Simulation summary

Compound, Symmetry, Case, Theory, Result, observed
MgCdZnO3, P3m1, -, DFT-PBEsol, cell parameter a 3.099 Å; cell length c 7.704 Å; theoretical density 6.481 g/cm3; mean NN distance 2.166 Å; minimum first-shell distance around O 2.123 Å; longest O–X distance (X = first-shell neighbor) 2.334 Å, -
Pb3Mn2O7, I4/mmm, -, PBE+U, cell parameter a 3.907 Å; cell length c 20.69 Å, -
ordered PbZr0.5Ti0.5O3, "P4mm, tetragonal", -, DFT-PBE, cell parameter a 4.002 Å; theoretical density 7.558 g/cm3; mean NN distance 2.068 Å, -
Ga2Al2SbPAs2, Aem2, -3% biaxial strain in the (010) plane, DFT-r2SCAN, cell parameter a 7.877 Å; cell length b 8.280 Å; cell length c 11.12 Å; theoretical density 4.543 g/cm3; mean NN distance 2.404 Å; minimum first-shell distance around Ga 2.402 Å, -
yttrium sesquioxide, "R-3c, rhombohedral", -, DFT-PBE, cell parameter a 5.804 Å; cell length c 15.19 Å; theoretical density 5.078 g/cm3; mean NN distance 2.244 Å; minimum first-shell distance around O 2.244 Å; longest O–X distance (X = first-shell neighbor) 2.365 Å, "Y2O3 (cubic, Mn2O3 type, Ia-3): density 5.01 g/cm³ (X-ray cell dimensions)"
Ba-Mn-Au compound BaMnAu2, "P4/mmm, tetragonal", -0.5% biaxial strain in the (110) plane, DFT-PBEsol, cell parameter a 3.429 Å; cell length c 7.449 Å; theoretical density 11.11 g/cm3; mean NN distance 2.929 Å; minimum first-shell distance around Au 2.787 Å; longest Au–X distance (X = first-shell neighbor) 2.807 Å, -
Hf-Nb compound Hf3Nb4, "Fmm2, orthorhombic", -1.5% uniaxial strain along [010], DFT-PBE, cell parameter a 3.391 Å; cell length b 4.887 Å; cell length c 33.27 Å; theoretical density 10.93 g/cm3; mean NN distance 2.849 Å; minimum first-shell distance around Nb 2.761 Å, -
lanthanum iridium phosphide LaIrP, "I41md, tetragonal", -0.75% biaxial strain in the (110) plane, DFT-r2SCAN, cell parameter a 4.169 Å; cell length c 14.16 Å; theoretical density 9.774 g/cm3; mean NN distance 2.618 Å; minimum first-shell distance around Ir 2.383 Å; longest Ir–X distance (X = first-shell neighbor) 2.385 Å, "unstrained LaIrP (I41md): a = 4.149, c = 14.278 Å (X-ray diffraction)"
Al3P2As, "Imm2, orthorhombic", +1% uniaxial strain along [001], DFT-PBEsol, cell parameter a 3.906 Å; cell length b 11.71 Å; cell length c 5.591 Å; theoretical density 2.828 g/cm3; mean NN distance 2.385 Å; minimum first-shell distance around As 2.443 Å, -
cobalt palladium silicide Co3PdSi4, "R3, rhombohedral", +0.5% uniaxial strain along [0001], DFT-PBE, cell parameter a 6.379 Å; cell length c 7.997 Å; theoretical density 6.992 g/cm3; mean NN distance 2.349 Å; minimum first-shell distance around Co 2.336 Å; longest Co–X distance (X = first-shell neighbor) 2.831 Å, -
SnSi4CGe4, "R3m, rhombohedral", at 1 GPa, DFT-PBEsol, cell parameter a 3.816 Å; cell length c 47.63 Å; theoretical density 4.425 g/cm3; mean NN distance 2.310 Å; minimum first-shell distance around Si 2.250 Å; longest Si–X distance (X = first-shell neighbor) 2.387 Å, -
Pt4Pd2GeSi2, "Immm, orthorhombic", +3% uniaxial strain along [010], DFT-r2SCAN, cell parameter a 3.881 Å; cell length b 4.080 Å; cell length c 18.07 Å; theoretical density 13.02 g/cm3; mean NN distance 2.463 Å; minimum first-shell distance around Ge 2.519 Å, -
magnesium metagermanate, "C2/m, monoclinic", +2% biaxial strain in the (001) plane, DFT-PBEsol, cell parameter a 12.88 Å; cell length b 3.098 Å; cell length c 5.750 Å; theoretical density 4.287 g/cm3; mean NN distance 1.812 Å; minimum first-shell distance around Mg 2.020 Å, "unstrained MgGeO3 (ilmenite, R-3): density 4.97 g/cm³"
tantalum molybdenum sulfide Ta4MoS8, "P-3m1, trigonal", +1.5% uniaxial strain along [0001], PBE+D3(BJ), cell parameter a 3.278 Å; cell length c 24.37 Å; theoretical density 7.884 g/cm3; mean NN distance 2.464 Å; minimum first-shell distance around Ta 2.459 Å; longest Ta–X distance (X = first-shell neighbor) 2.476 Å, -
CdZn2O3, P3m1, -, DFT-PBEsol, cell parameter a 3.309 Å; cell length c 16.68 Å; theoretical density 6.116 g/cm3; mean NN distance 2.011 Å, -
gold germanide Au3Ge, "Fm-3m, cubic", at 15 GPa, DFT-r2SCAN, cell parameter a 6.389 Å; theoretical density 16.90 g/cm3; mean NN distance 2.766 Å, -
ordered MoS0.5SeTe0.5, "P3m1, trigonal", +0.5% biaxial strain in the (0001) plane, rev-vdW-DF2, cell parameter a 3.340 Å; cell length c 13.04 Å; theoretical density 6.714 g/cm3; mean NN distance 2.538 Å; minimum first-shell distance around S 2.443 Å; longest S–X distance (X = first-shell neighbor) 2.443 Å, -
ordered Ga0.5Al0.5N, "P3m1, trigonal", -1% uniaxial strain along [11-20], DFT-PBEsol, cell parameter a 3.146 Å; cell length c 5.104 Å; theoretical density 4.766 g/cm3; mean NN distance 1.906 Å; minimum first-shell distance around Ga 1.928 Å; longest Ga–X distance (X = first-shell neighbor) 1.959 Å, -
Ni-Al compound Ni5Al3, "Cmmm, orthorhombic", -2% biaxial strain in the (001) plane, DFT-PBEsol, cell parameter a 6.449 Å; cell length b 7.241 Å; cell length c 3.793 Å; theoretical density 7.021 g/cm3; mean NN distance 2.398 Å; minimum first-shell distance around Ni 2.370 Å, unstrained Ni5Al3 (Cmmm): density 6.7 g/cm³
TiMoN, Imma, -, DFT-PBEsol, cell parameter a 4.140 Å; cell length b 4.253 Å; cell length c 8.028 Å; theoretical density 7.417 g/cm3; mean NN distance 2.021 Å, -
HfTi3C2N2, Pmm2, -, DFT-PBEsol, cell parameter a 3.074 Å; cell length b 4.318 Å; cell length c 6.158 Å; theoretical density 7.601 g/cm3; mean NN distance 2.139 Å; minimum first-shell distance around C 2.116 Å, -
BaSr2Nb3O9, P4/mmm, -, DFT-r2SCAN, cell parameter a 4.052 Å; cell length c 12.21 Å; theoretical density 6.088 g/cm3; mean NN distance 2.190 Å; minimum first-shell distance around Ba 2.865 Å; longest Ba–X distance (X = first-shell neighbor) 2.919 Å, -
Ti7NbC4, R3m, -, DFT-PBE, cell parameter a 6.129 Å; cell length c 14.95 Å; theoretical density 4.875 g/cm3; mean NN distance 2.108 Å; minimum first-shell distance around Ti 2.093 Å; longest Ti–X distance (X = first-shell neighbor) 2.114 Å, -
ordered Nb0.5Ta0.5Si, "Pmm2, orthorhombic", -3% uniaxial strain along [001], DFT-PBEsol, cell parameter a 3.278 Å; cell length b 3.994 Å; cell length c 4.712 Å; theoretical density 8.886 g/cm3; mean NN distance 2.645 Å; minimum first-shell distance around Ta 2.644 Å, -